C8H6N2O2S4 in P-1 by rVV10 → electron effective mass 0.92 m_0
rhombohedral antimony tritelluride (Sb2Te3) in R-3c, -1% [1-100] uniaxial strain by r2SCAN (remark: doubtful: the cells may differ in a second way, such as a distortion that only some of them made, so their differences needn't come from the stated change) → minimum distance from Sb to its nearest neighbors 2.872 Å
orthorhombic NiAuSn8 in C222 by PBEsol → compression modulus 67 GPa
monoclinic Li7Ni3 in C2/m by r2SCAN → E_form 0.14 eV per atom
In2O3 in Cmc21 by PBEsol → atomic volume 19.4 Å³ per atom; vs expt.: In2O3 (R-3c): volume 12.61 Å³/atom (diffraction)
orthorhombic SrCd6ZnAg3 in Amm2, 2 GPa by HSEsol+SOC → calculated band-gap energy 0.00 eV
rhombohedral WFeCo4Al2 in R-3m by MACE-MPA-0 (machine-learned potential) (remark: without LO-TO splitting) → maximum zone-center phonon frequency (no LO-TO splitting) 326 cm⁻¹
monoclinic TlSeO2F in P21/m, lattice parameters set to KSeO2F values by SOGGA11 → hole effective mass mh* harmonically averaged over directions 1.654 m_0
CaScSeS in R3m by r2SCAN → E_form -2.13 eV per atom
hexagonal Zr6NiIn2 in P-62m by r2SCAN → density of states within about 0.2 eV of the Fermi energy 1.184 states/eV per atom
tetragonal HfTaGe in I4/mmm by PET-OMat-S (machine-learned potential) → compression modulus 158 GPa
rhombohedral AgMnS2 in R3m, lattice parameters set to AgMnSe2 values by OFR2 → density of states within about 0.2 eV of the Fermi energy 0.433 states/eV per atom, mean Fermi speed 2.762 10⁵ m/s, spin polarisation of the electronic states near the Fermi level 100 %, maximum site-projected spin moment 3.872 μB